{"formula": "monoclinic Ga4InAs4Sb", "sg": "Cm", "xc": "r2SCAN", "mean electron effective mass [m_e]": 0.03}
{"formula": "tetragonal Pb3Rh4HfLa2", "sg": "P-4m2", "xc": "PET-MAD-S 1.6 (machine-learned potential)", "formation energy [eV/atom]": -0.57}
{"formula": "MnCoLiAu6", "sg": "Cm", "xc": "SevenNet-0 (machine-learned potential)", "shear modulus (Hill average) [GPa]": 18.71, "Young's modulus (Hill average) [GPa]": 53.33, "Poisson's ratio (Hill average)": 0.425, "longitudinal speed of sound in a polycrystal [km/s]": 3.145, "transverse speed of sound in a polycrystal [km/s]": 1.135, "elastic Debye temperature [K]": 150.6}
{"formula": "cubic BiPbAg4", "sg": "F-43m", "xc": "PBEsol", "remark": "without LO-TO splitting", "highest zone-center phonon frequency [cm-1]": 211}
{"formula": "tetragonal HgCdSe2", "sg": "P4/mmm", "xc": "MACE-MPA-0 (machine-learned potential)", "bulk modulus [GPa]": 53}
{"formula": "orthorhombic CuNiPdSb", "sg": "Pmmm", "xc": "HSE06", "formation energy [eV/atom]": -0.25}
{"formula": "rhombohedral Al5RhCo", "sg": "R3m", "xc": "PET-OMat-S (machine-learned potential)", "bulk modulus [GPa]": 111}
{"formula": "monoclinic Sn6H18F2N2Pd", "sg": "C2/m", "xc": "r2SCANh", "theoretical smallest direct gap [eV]": 3.504}
{"formula": "rhombohedral silver gallium ditelluride", "sg": "R3m", "xc": "PET-OMAD-S (machine-learned potential)", "energy relative to the P-4m2 order [meV/atom]": 60.48}
{"formula": "MnCu4Hg5", "sg": "P4/mmm", "case": "-2.4% biaxial strain in the (001) plane", "xc": "PBEsol", "density of states within about 0.2 eV of the Fermi level [states/eV per atom]": 0.399, "spin polarisation near the Fermi level [%]": -24.30, "largest spin moment on one atom [μB]": 3.598, "mean in-plane stress, positive in tension [GPa]": -1.509}
{"formula": "rhombohedral Pb3SiC6", "sg": "R3m", "xc": "vdW-DF", "remark": "doubtful: it includes the strain energy of another functional's geometry", "formation energy [eV/atom]": 1.51}
{"formula": "triclinic C26H10N4S4", "sg": "P-1", "xc": "r2SCAN+rVV10", "remark": "doubtful", "mean electron effective mass [m_e]": 1.30}
{"formula": "hexagonal WTaGe", "sg": "P-62m", "xc": "PBEsol", "density of states within about 0.2 eV of the Fermi level [states/eV per atom]": 0.339}
{"formula": "MnWCr10", "sg": "P-1", "xc": "r2SCAN", "density [g/cm³]": 8.982, "mean distance to the nearest neighbour [Å]": 2.433, "lattice constant a [Å]": 4.741, "lattice constant b [Å]": 5.716, "lattice constant c [Å]": 6.233, "mean distance from the Mn site to its 14 nearest neighbours [Å]": 2.638}
{"formula": "rhombohedral LaRbSe2", "sg": "R-3m", "case": "using the RbLaS2 cell parameters", "xc": "r2SCAN", "elastic constant C13 [GPa]": 41.98, "elastic constant C33 [GPa]": 76.33, "elastic constant C44 [GPa]": 34.32, "Poisson's ratio (Hill average)": 0.301, "longitudinal speed of sound in a polycrystal [km/s]": 4.158, "transverse speed of sound in a polycrystal [km/s]": 2.218}
{"formula": "orthorhombic Ni3Nb", "sg": "Pmmn", "case": "-1% uniaxial deformation along [100]", "experimental value": "unstrained Ni3Nb (Pmmn): volume = 12.32 Å³/atom (diffraction)", "xc": "r2SCAN", "volume [Å³/atom]": 12.0}
{"formula": "orthorhombic B2PN", "sg": "Amm2", "xc": "r2SCAN+rVV10", "lattice constant a [Å]": 2.828, "lattice constant b [Å]": 6.963, "lattice constant c [Å]": 5.029, "density [g/cm³]": 2.234, "mean distance to the nearest neighbour [Å]": 1.556}
{"formula": "fcc argon", "sg": "Fm-3m", "case": "P = 2 GPa", "experimental value": "Ar (solid, Fm-3m) at ambient pressure: electron mass = 0.45 m_e (from Wannier series of methyl iodide impurity, impurity absorption spectra)", "xc": "r2SCAN+D3(BJ)", "mean electron effective mass [m_e]": 0.50}
{"formula": "rhombohedral Ti2GeN", "sg": "R-3m", "xc": "HSE06", "theoretical band gap [eV]": 0.00}
{"formula": "GaAl4P4As", "sg": "I-4", "xc": "r2SCAN", "hole mass (harmonic mean over directions) [m_e]": 0.320, "shear modulus (Hill average) [GPa]": 51.75, "Young's modulus (Hill average) [GPa]": 129.7, "elastic constant C11 [GPa]": 146.3, "elastic constant C12 [GPa]": 52.94}
{"formula": "triclinic C20H10I8O4", "sg": "P-1", "xc": "SevenNet-l3i5+D3(BJ) (machine-learned potential)", "bulk modulus [GPa]": 13}
{"formula": "tetragonal Ag5Au4", "sg": "I4/mmm", "xc": "PBEsol", "density of states within about 0.2 eV of the Fermi level [states/eV per atom]": 0.263}
{"formula": "tetragonal Zn2Pt5Nb", "sg": "I4/mmm", "xc": "MACE-MPA-0 (machine-learned potential)", "volume [Å³/atom]": 15.3}
{"formula": "trigonal ZrP2O6H2", "sg": "P-3m1", "xc": "HSE06+D3", "remark": "doubtful", "hole mass (harmonic mean over directions) [m_e]": 1.854}
{"formula": "trigonal Al2NbW3N2", "sg": "P3m1", "xc": "PET-MAD-S 1.6 (machine-learned potential)", "bulk modulus [GPa]": 223}
{"formula": "CuAu-I-type MnPt", "xc": "LDA", "remark": "doubtful: the run may have ended in a false, metastable or unconverged electronic or spin state", "density of states within about 0.4 eV of the Fermi level [states/eV per atom]": 0.691}
{"formula": "orthorhombic Au3PdSr4", "sg": "Pmm2", "xc": "MACE-MPA-0 (machine-learned potential)", "formation energy [eV/atom]": -0.75}
{"formula": "trigonal Cd3HgS3Te", "sg": "P3m1", "xc": "LDA", "volume [Å³/atom]": 26.4}
{"formula": "monoclinic Ta2La2C3", "sg": "C2/m", "xc": "r2SCAN", "density [g/cm³]": 9.102, "mean distance to the nearest neighbour [Å]": 2.292, "lattice constant a [Å]": 12.76, "lattice constant b [Å]": 3.493, "lattice constant c [Å]": 6.086, "β of the conventional cell [°]": 114.6}
{"formula": "SnTe2", "sg": "P63mc", "case": "+3% uniaxial strain along [0001]", "xc": "rev-vdW-DF2", "volume [Å³/atom]": 31.7}
{"formula": "monoclinic AlAgCu4", "sg": "C2/m", "xc": "PBEsol", "mean distance from the Ag site to its 12 nearest neighbours [Å]": 2.642}
{"formula": "MgTiRh4Zn2", "sg": "P4/mmm", "case": "P4/mmm order with 67% unlike pairs", "xc": "HSE06", "remark": "doubtful: it includes the strain energy of another functional's geometry", "energy relative to the P4/mmm order with 100% unlike pairs [meV/atom]": 7.033}